First-principles data

* CoNi7Si2Ge2 (Pm): DFT (PBEsol) formation energy from the elements -0.48 eV/atom
* orthorhombic ZnGeN2 (Pna21), +2.25% uniaxial strain along [100], other dimensions held: SevenNet-l3i5+D3(BJ) (machine-learned potential) strain energy E_s 5.329 meV per atom, uniaxial stress σ (positive in tension) 6.525 GPa
* Li2MoF6 (P312): DFT (PBEsol) average volume per atom 11.2 Å³/atom [experimental value: Li2MoF6 (P42/mnm): volume 11.21 Å³/atom (diffraction)]
* CH7N7O4 (Pc), -0.75% (001) biaxial strain: rVV10 (remark: doubtful) conduction-band effective mass 5.63 m0
* CaBeP2Te3Se3 (P1): r2SCAN+D3(BJ) formation energy from the elements -0.52 eV/atom
* CsKRhF6 (P3m1), shear strain of +4.5% between the [0001] and [1-100] directions: hybrid DFT (HSE06) net magnetic moment μ 0.11 μB/atom
* La8P4Se2S (C2/m), -2.4% uniaxial strain along [010]: DFT (PBEsol) average volume per atom 27.5 Å³/atom
* Na3NbO8 (I-42m): hybrid DFT (HSE06) calculated minimum vertical band gap 4.636 eV
* TlSbTe2 (R-3m), external pressure of 1.5 GPa: hybrid DFT (HSE06) calculated electronic band gap 0.27 eV
* MoCr8 (I4/mmm): TPSS electronic density of states near the Fermi level (within about 0.2 eV) 0.679 states/eV per atom
* InSbSSe2 (P3m1), -0.5% uniaxial strain along [11-20]: OFR2 conduction-band effective mass 0.17 m0
* VMo2 (P2_1/m): WC electronic density of states near the Fermi level (within about 0.2 eV) 0.626 states/eV per atom
* Ba6Mg15Mn8 (Fm-3m): DFT (PBE) largest local magnetic moment (spin contribution) 3.550 Bohr magnetons
* LaCuAl (P-6m2): hybrid DFT (HSE06) (remark: doubtful: it includes the strain energy of another functional's geometry) formation energy from the elements -0.35 eV/atom
* Pb3ZrTiRuO9 (Amm2), +1.2% (100) biaxial strain: DFT (PBEsol) electronic density of states near the Fermi level (within about 0.4 eV) 0.227 states/eV per atom, spin polarisation in the vicinity of the Fermi level -28.12 %, largest local magnetic moment (spin contribution) 1.003 Bohr magnetons, strain energy E_s 2.701 meV per atom, average in-plane stress (tensile positive) 2.561 GPa
* Rb3KCu2Sb2 (Pm): DFT (r2SCAN) (remark: doubtful) directionally averaged hole effective mass (harmonic mean) 1.921 m0
* ZrTi3N2 (Imma): v2-sregTM electronic density of states near the Fermi level (within about 0.4 eV) 0.507 states/eV per atom
* LaFe2Ge (P6_3/mmc): PBEsol+DMFT largest screened d-shell local moment in the paramagnetic phase 1.356 Bohr magnetons, largest instantaneous d-electron local moment 2.123 Bohr magnetons, mass enhancement m*/m 3.308
* Ag7Au (C2/m), lattice parameters set to Ag7Cu values: EAM (force field) G_H 38.60 GPa, E_VRH 104.6 GPa, Poisson's ratio (Hill) 0.355, polycrystalline P-wave velocity 3.797 km/s, v_t (polycrystal) 1.799 km/s, Debye temperature from elastic constants 236.4 K
* Pt8Al (I4/mmm): DFT (PBEsol) formation energy from the elements -0.33 eV/atom
* MnCo4Ge6 (I-42m): hybrid DFT (HSE06) formation energy from the elements -0.03 eV/atom
* Pd3S (Cmcm), +1% biaxial strain in the (010) plane: DFT (r2SCAN) cell parameter a 7.432 Å, unit-cell edge length b 5.304 Å, c 6.471 Å, density ρ 9.148 g cm⁻³, mean nearest-neighbor separation 2.319 Å, shortest bond length from Pd to its first coordination sphere 2.299 Å [experimental value: unstrained Pd3S (Ama2): density 9.58 g/cm³ (single crystal)]
* PbZnS2 (P3m1): mBJ calculated minimum vertical band gap 2.291 eV
* FeSi2 (Cmce), +3% (100) biaxial strain: hybrid DFT (HSE06) calculated electronic band gap 1.53 eV [experimental value: unstrained FeSi2 (β, Cmce): band gap 0.85 eV (direct, approximate)]